Simulation summary

DD-r2SCANH gives InYAgNaI₆ [R3] a computed band-gap energy of 3.95 eV.

mBJ gives KMgCuS2 [P2/c] (at 3 GPa) a computed band-gap energy of 2.63 eV.

HSE06 predicts that Ti₃Ge [I4/mmm] has a computed band-gap energy of 0.00 eV.

LDA (VWN) predicts that Ru [R3̄m] has a computed band-gap energy of 0.00 eV. In the lab, Ru (P63/mmc) shows a band gap of 0 eV (a metal, no gap).

HSE06 predicts that AgNi₂Sb [Fm3̄m] has a computed band-gap energy of 0.00 eV.

PBEsol gives MgSiAs₂ [Cm] (remark: doubtful: the gap is so narrow that the bands may be crossed or inverted) a computed band-gap energy of 0.02 eV. Experimentally, MgSiAs2 (I-42d) has an optical gap of 1.83 eV (at an unstated temperature).

r2SCAN+SOC predicts that TaGe [Cmcm] has a computed band-gap energy of 0.00 eV.

HISS predicts that BaSiF₆ [R3̄m] has a computed band-gap energy of 11.45 eV.

HSE06 gives BaRaCaSeO6 [F-43m] a computed band-gap energy of 4.07 eV.

HSE06 predicts that Sn₈Cu₂AuNi [I4/mmm] has a computed band-gap energy of 0.00 eV.

r2SCAN0 predicts that AlIn₃Sc₃N₇ [R3m] has a computed band-gap energy of 3.24 eV.

r2SCAN+D3(BJ) predicts that Cu2HgSnTe4 [I-42m] (+1.5% shear strain between [110] and [001]) has a computed band-gap energy of 0.00 eV.

BLYP predicts that Al₃Ir₂Y [P6/mmm] has a computed band-gap energy of 0.00 eV.

LDA gives W₃ZrGe₂ [I4mm] a computed band-gap energy of 0.00 eV.

DD-r2SCANH predicts that Sr₃Na₃AsSb₂ [P6̄2m] has a computed band-gap energy of 2.11 eV.

HSE06 predicts that cubic AlP has a computed band-gap energy of 2.31 eV. Measurements on AlP (F-43m) find a band gap of 2.5 eV (0 K).

HSE06 predicts that VInCaF₆ [P312] (ε_[0001] = -2.25%, uniaxial) has a computed band-gap energy of 3.39 eV.

HISS predicts that Pb₂Sn₂CaS₅ [Imm2] has a computed band-gap energy of 0.86 eV.

r2SCAN+rVV10+SOC gives Ni₃RuLu₂ [R3̄m] (-3.6% (101̄0) biaxial strain, out-of-plane dimension fixed) a computed band-gap energy of 0.00 eV.

HISS gives AlCuO₂ [I4̄2d] (remark: doubtful) a computed band-gap energy of 2.61 eV.

r2SCAN predicts that TiAl3-type InPd₃ [I4/mmm] (under 2.5 GPa pressure) has a computed band-gap energy of 0.00 eV.

HSE06 gives SnV [I4/mmm] a computed band-gap energy of 0.00 eV.

LAK gives ordered Sn₀.₄Si₀.₄Ge₀.₂ [R3m] (ε_[0001] = -2.4%, uniaxial) a computed band-gap energy of 0.00 eV.

r2SCAN gives AgCNS [Pnnm] (+0.75% biaxial strain in the (001) plane) a computed band-gap energy of 2.72 eV. Measurements on AgCNS (C2/c) find a band gap of 3.4 eV (powder, nanostructure, diffuse reflectance).